Computed values

We ran r2SCAN on the (02-21) surface of Y2Fe3Ru (space group R-3m) and found that its surface energy σ is 1.6 J/m^2.
We ran r2SCAN+rVV10 on PdGeSb<sub>2</sub>S<sub>6</sub> (space group C2/m) and found that its ΔH<sub>f</sub> is -0.3 eV per atom.
We ran r2SCAN+rVV10 on PO<sub>2</sub>F (space group P2<sub>1</sub>2<sub>1</sub>2<sub>1</sub>) and found that its volume is 12 Å³ per atom.
When ScMgPS (space group Pnma) is calculated with r2SCAN+rVV10, the computed bandgap energy is 0.6 eV.
We ran r2SCAN on KNiO<sub>2</sub> (space group C2/m) and found that its shear modulus is 66 GPa and its E-modulus is 166 GPa.
We ran r2SCAN on SrGaSn<sub>5</sub> (space group Cmc2<sub>1</sub>) and found that its density is 5.73 g/cm3, its formation energy with respect to competing phases is 89 meV per atom, its E<sub>coh</sub> is 3.18 eV per atom and its total density of states (TDOS) at E<sub>F</sub> is 0.38 per eV per atom.
When Li<sub>2</sub>CuFeRh<sub>4</sub>O<sub>9</sub> (space group Cm) is calculated with r2SCAN+U, the ΔH<sub>f</sub> is -1.2 eV per atom.
We ran r2SCAN on CaMnSiO<sub>4</sub>F (space group P-1) and found that its net spin moment is 0.0 μB/atom.
We ran r2SCAN on the (110) surface of Sr2ReO4 (space group P4/n) and found that its surface energy σ is 0.9 J/m^2.
We ran r2SCAN on Co<sub>7</sub>Ir (space group Fm-3m) and found that its net spin moment is 1.8 μB/atom.
We ran r2SCAN+U on Mn<sub>4</sub>Fe<sub>6</sub>O<sub>15</sub> (space group C2/c) and found that its maximum atomic magnetic moment μ<sub>max</sub> is 3.88 μ_B, its J<sub>s</sub> is 0.00 T and its energy gain of the FM state over the most stable alternative spin configuration is -163 meV per magnetic atom.
When the (11-20) Mn<sub>2</sub>Co<sub>4</sub>Si surface (space group R-3m) is calculated with r2SCAN, the surface energy σ is 1.9 J/m^2.
When MoSbO<sub>4</sub> (space group Cc) is calculated with r2SCAN+U, the net spin moment is 0.2 μB/atom.
We ran AFQMC on cohesion (against r2SCAN+rVV10) on In<sub>2</sub>AlAsSe<sub>3</sub> (space group Cm) and found that its auxiliary-field quantum Monte Carlo correction to the cohesive energy is -0.08 eV per atom.
Experimentally, LiNiPO4 (Pnma) has an optical gap of 5.1 eV (powder, main absorption edge in diffuse reflectance). When LiNiPO<sub>4</sub> (space group Cc) is calculated with r2SCAN+U, the computed minimum direct band gap is 3.46 eV.
We ran r2SCAN on Tl<sub>4</sub>O<sub>2</sub>(CO<sub>2</sub>) (space group P-3m1) and found that its net spin moment is 0.0 μB/atom.
When EuTiCr<sub>3</sub>As<sub>5</sub> (space group Cm) is calculated with r2SCAN, the volume is 19 Å³ per atom.
We ran r2SCAN+rVV10 on GeIrF<sub>8</sub> (space group Cc) and found that its volume is 12 Å³ per atom.
We ran r2SCAN+rVV10 on P<sub>3</sub>O<sub>7</sub> (space group Pnma) and found that its density is 2.94 g/cm3 and its formation energy with respect to competing phases is 8 meV per atom.
We ran r2SCAN on Sr<sub>2</sub>Y<sub>2</sub>O<sub>5</sub> (space group C2/m) and found that its volume is 17 Å³ per atom.
We ran r2SCAN on Fe<sub>2</sub>ZrO<sub>4</sub> (space group I-4) and found that its density is 5.95 g/cm3, its formation energy with respect to competing phases is 166 meV per atom and its E<sub>coh</sub> is 6.03 eV per atom.
When ScB (space group P-6m2) is calculated with r2SCAN (remark: the magnetic order is undecided), the net spin moment is 0.1 μB/atom.
When Mn2TiSi (space group P4/mmm) is calculated with r2SCAN, the net spin moment is 0.8 μB/atom.
When V<sub>4</sub>Ga<sub>3</sub>Ge (space group P4/mmm) is calculated with PBEsol, the net spin moment is 0.0 μB/atom.